First-principles data

compound & symmetry & measured & functional & enthalpy of formation [eV atom⁻¹] \\
\hline
NiB & Pnma & NiB (Cmcm): formation enthalpy = -46 kJ/mol (quoted from thermochemical reference data) & RPA@r2SCAN & -0.1 \\